{"formula": "CrKSe2", "sg": "#166", "xc": "r²SCAN+rVV10", "remark": "the magnetic order is undecided", "largest atomic moment [μB]": 2.99, "magnetisation [T]": 0.38, "lead of parallel spins over the best other order [meV per magnetic atom]": 0.0, "lab value": "saturation moment per atom 0.6825 μB (in a saturating field, 2 K, vibrating-sample magnetometry)"}
{"formula": "Rb3CuSnO5", "sg": "P21/m", "xc": "r²SCAN+rVV10", "volume [Å³/atom]": 18.8}
{"formula": "VTiO2", "sg": "#166", "case": "no spin", "xc": "r2SCAN", "volume [Å³/atom]": 9.3}
{"formula": "Co2CuO3", "sg": "#166", "xc": "r²SCAN+U", "density [g/cm³]": 5.97, "energy above competing phases [meV/atom]": 84, "states at Fermi level [per eV per atom]": 0.44}
{"formula": "OsSc2Gd2Cl4", "sg": "#15", "xc": "r2SCAN", "computed band gap [eV]": 0.75}
{"formula": "MnNaHS", "sg": "#9", "xc": "r²SCAN+rVV10", "energy of formation [eV/atom]": -0.70}
{"formula": "CeMgAg2", "sg": "Fm-3m", "xc": "PBE", "bulk modulus [GPa]": 57}
{"formula": "AuTlS", "sg": "#63", "xc": "HSE06", "computed least direct gap [eV]": 1.09}
{"formula": "Al7NiCrV", "sg": "#139", "case": "no spin", "xc": "r2SCAN", "energy of formation [eV/atom]": -0.28}
{"formula": "CoV2B6", "sg": "#166", "case": "no spin", "xc": "PBE", "energy of formation [eV/atom]": -0.45}
{"formula": "ZnBa3ON2", "sg": "#123", "xc": "HSE06", "volume [Å³/atom]": 22.1}
{"formula": "MgOs", "sg": "P4/mmm", "xc": "r2SCAN", "energy of formation [eV/atom]": 0.36}
{"formula": "NbTl3Te4", "sg": "#217", "xc": "r2SCAN", "density [g/cm³]": 6.84, "energy above competing phases [meV/atom]": 0, "cohesive energy [eV/atom]": 3.14}
{"formula": "1T-HfSe2", "sg": "P-3m1", "xc": "r2SCAN", "net moment [μB/atom]": 0.00}
{"formula": "SbSiI7", "sg": "#147", "xc": "HSE06", "computed least direct gap [eV]": 2.89}
{"formula": "Ru2ZrSi", "sg": "Fm-3m", "xc": "r²SCAN+rVV10", "energy of formation [eV/atom]": -0.80}
{"formula": "Bi2AgNa5", "sg": "#122", "xc": "r²SCAN+rVV10", "shear modulus [GPa]": 11, "Young's modulus [GPa]": 29}
{"formula": "Mn2GaC MAX phase", "sg": "P63/mmc", "case": "double counting: fixed, kelvin: 600", "xc": "PBEsol+DMFT at 600 K with a fixed double counting, paramagnetic", "paramagnet's gap by DMFT [eV]": 0.0, "mass enhancement by DMFT": 4.2, "electronic heat capacity coefficient γ by DMFT, per formula unit [mJ/(mol K²)]": 104.1, "lasting local moment by DMFT [μB]": 1.7, "instantaneous local moment by DMFT [μB]": 2.46}
{"formula": "VFe2Si", "sg": "#225", "xc": "PBE", "bulk modulus [GPa]": 231}
{"formula": "Zn11Cu6Y2", "sg": "#166", "xc": "r2SCAN", "density [g/cm³]": 7.63, "energy above competing phases [meV/atom]": 15, "cohesive energy [eV/atom]": 2.76, "states at Fermi level [per eV per atom]": 0.34}
{"formula": "HgCu2Y2Te5", "sg": "#160", "xc": "r2SCAN", "volume [Å³/atom]": 29.6}
{"formula": "As2Te", "sg": "#164", "xc": "r²SCAN+rVV10", "density [g/cm³]": 5.96, "energy above competing phases [meV/atom]": 56, "cohesive energy [eV/atom]": 2.82, "states at Fermi level [per eV per atom]": 0.09}
{"formula": "PbMg2P2", "sg": "#164", "xc": "HSE06", "computed band gap [eV]": 0.90}
{"formula": "GaZnSc2", "sg": "#38", "xc": "r2SCAN", "net moment [μB/atom]": 0.21}